Computed values

Compound	Space group	System	Theory	Volume [Å³ per atom]	experiment
UCdO4	Cmmm	+2.4% uniaxial strain along [001]	PET-MAD-S 1.6 (machine-learned potential)	14.3	unstrained UCdO4 (Cmmm): volume 14.09 Å³/atom (diffraction)